MoPtAu [Cmmm, orthorhombic] | HSE06 | calculated electronic band gap 0.00 eV
ZrRuFeSn [P4/nmm, tetragonal] | RPA@r2SCAN | ΔE relative to the F-43m configuration -4.124 meV atom⁻¹
Pb2ZnS2Se [Cmc2_1, orthorhombic], (001) biaxial strain, ε = -1% | N12-SX | calculated electronic band gap 1.67 eV
Mo2RuCo5 [Amm2, orthorhombic] | LDA (remark: doubtful: it includes the strain energy of another functional's geometry) | formation energy per atom -0.13 eV atom⁻¹
MoPtSe2Te2 [P-3m1, trigonal] | rVV10 | calculated electronic band gap 0.00 eV
Sn3Zn3Se4Te2 [P3m1, trigonal] | r²SCAN | formation energy per atom -0.40 eV atom⁻¹
NaBe4As2P [C2/m, monoclinic] | SevenNet-0 (machine-learned potential) (remark: without LO-TO splitting) | ω_max(Γ) 555 cm⁻¹
ordered Si0.5Ge0.5O2 [I-4, tetragonal], shear strain of +1.8% between the [100] and [001] directions | rigid-ion Morse (force field) (remark: doubtful) | total energy per atom referenced to zero strain 1.200 meV atom⁻¹ | shear stress 1.131 GPa
MgYNi4 [F-43m] | HSEsol | DOS near EF (about ±0.2 eV) 0.384 states/eV per atom
LaZnNb2O7Cl [P4/mmm, tetragonal] | r²SCAN | formation energy per atom -2.87 eV atom⁻¹
Nb11Ta [Cmmm, orthorhombic], at a pressure of 9 GPa | HSE06 | calculated electronic band gap 0.00 eV
α-quartz silicon dioxide [P3_221, trigonal], shear strain of +4.5% between the [0001] and [11-20] directions | DD-r2SCANH | calculated Eg^dir 10.57 eV; vs lab value: unstrained SiO2 (P42/mnm): optical gap = 8.75 eV (single crystal, 290 K, optical absorption threshold)
Ni6ZnIn [P-6m2, hexagonal] | r²SCAN | DOS near EF (about ±0.2 eV) 0.832 states/eV per atom | spin polarization around the Fermi energy -64.17 % | largest local magnetic moment (spin contribution) 0.440 μ_B
InCr4NiSe8 [F-43m, cubic] | HSE12 (remark: doubtful) | net magnetic moment μ 0.78 μ_B/atom
Y3Rh2Au [P4/mmm, tetragonal] | PBEsol (remark: doubtful) | DOS near EF (about ±0.2 eV) 0.553 states/eV per atom
CaCr4Au [P2_1/m, monoclinic] | PBE | formation energy per atom 0.56 eV atom⁻¹
BaSrPBr [R3m, rhombohedral] | PET-OMat-S (machine-learned potential) | bulk modulus B0 27 GPa
Ag4IrNiAl6 [P4mm, tetragonal] | r2SCAN+rVV10 | formation energy per atom -0.26 eV atom⁻¹
ordered Hf0.25Zr0.25Ti0.5Si2 [Pm, monoclinic], (100) biaxial strain, ε = +1.6% | r²SCAN | DOS near EF (about ±0.4 eV) 0.267 states/eV per atom | total energy per atom referenced to zero strain 6.216 meV atom⁻¹ | avg. in-plane stress (+ = tension) 4.101 GPa
C8H28F6N2O4V2 [P-1, triclinic], at a pressure of 2 GPa | r2SCAN+D3(BJ)+SOC | largest local magnetic moment (spin contribution) 1.030 μ_B | maximum on-site orbital magnetic moment (absolute value) 0.012 μ_B
CrCo4Ga3 [P4/mmm] | HSE06 | calculated electronic band gap 0.00 eV
Co5PdAl6 [Cmmm, orthorhombic], uniaxial [010] strain of +0.5% | r²SCAN | DOS near EF (about ±0.4 eV) 0.382 states/eV per atom | spin polarization around the Fermi energy 38.39 % | largest local magnetic moment (spin contribution) 0.709 μ_B
CuAl3As2Se2 [P-4m2, tetragonal] | PBEsol (remark: doubtful) | εs 11.1
Pt5Cu3 [R-3m, rhombohedral] | PBEsol (remark: doubtful) | DOS near EF (about ±0.2 eV) 0.620 states/eV per atom
Ta2MoO8 [Cmm2, orthorhombic] | SCAN (remark: doubtful) | conduction-band effective mass 3.22 m_e
Zr6Zn7 [R-3m] | r²SCAN | volume 17.7 Å³/atom
dicobalt boride (Co2B) [I4/mcm, tetragonal], uniaxial [110] strain of -1% | r²SCAN | DOS near EF (about ±0.2 eV) 0.539 states/eV per atom | spin polarization around the Fermi energy -62.10 % | largest local magnetic moment (spin contribution) 1.460 μ_B; vs lab value: unstrained Co2B (I4/mcm): ordered moment = 0.764 μB (for Co, saturation magnetization)
Ge6SiC [P3m1, trigonal] | TPSS | DOS near EF (about ±0.2 eV) 0.086 states/eV per atom
Ag2CeN2 [P-3m1, trigonal], +2.4% biaxial strain parallel to (0001), zero out-of-plane strain | r²SCAN | DOS near EF (about ±0.2 eV) 0.098 states/eV per atom | total energy per atom referenced to zero strain 15.87 meV atom⁻¹ | avg. in-plane stress (+ = tension) 7.131 GPa
WRu8 [I4/mmm, tetragonal] | HSE03 | wavenumber of the lowest-lying optical phonon at the Brillouin zone centre (negative if imaginary) 116.0 cm⁻¹
Ce4Pt3AuIn2 [Amm2, orthorhombic] | PET-OMat-S (machine-learned potential) | volume 23.7 Å³/atom
C4H4O2 [P2_1, monoclinic], at a pressure of 1 GPa | DD-r2SCANH | calculated electronic band gap 6.98 eV